formula & symmetry & method & cell volume per atom [Å³ per atom] & measured \\
\hline
Ba$_2$S & No. 136 & r²SCAN+rVV10 & 42.9 & - \\
C$_{28}$H$_{14}$Cl$_2$N$_4$ & No. 2 & r²SCAN+rVV10 & 10.5 & volume = 11.19 Å³/atom (274 K, diffraction) \\
Sc$_6$VBi$_2$ & No. 189 & DFT (r2SCAN) & 23.9 & - \\
LiPu$_2$F$_8$ & No. 12 & DFT (r2SCAN) & 13.2 & - \\
SrRhPF & P4/nmm & DFT (r2SCAN) & 17.5 & - \\
Sc$_3$FeCo$_2$ & No. 123 & DFT (r2SCAN) & 16.1 & - \\
Ca$_2$BeN$_2$ & No. 139 & DFT (r2SCAN) & 14.4 & - \\
C$_{15}$H$_{26}$O$_3$S & No. 1 & r²SCAN+rVV10 & 7.9 & volume = 8.56 Å³/atom (293 K, diffraction) \\
Li$_6$NICl$_2$ & No. 12 & DFT (r2SCAN) & 18.5 & - \\
BaAg$_2$GeTeSe$_3$ & No. 1 & r²SCAN+rVV10 & 27.7 & - \\
chlorargyrite (silver monochloride) & - & DFT (r2SCAN) & 21.3 & volume = 21.33 Å³/atom (diffraction) \\
Y$_4$ZrZn$_5$ & No. 123 & DFT (r2SCAN) & 21.7 & - \\
FeNi2 & Immm & DFT (r2SCAN) & 10.9 & - \\
A-site-ordered perovskite YbCu$_3$Mn$_4$O$_{12}$ & - & r²SCAN+U & 9.5 & - \\
Nb$_2$Cr$_4$Al$_3$C$_3$ & No. 15 & DFT (r2SCAN) & 12.0 & - \\
Tl$_3$Er$_2$YS$_6$ & No. 12 & r²SCAN+rVV10 & 25.4 & - \\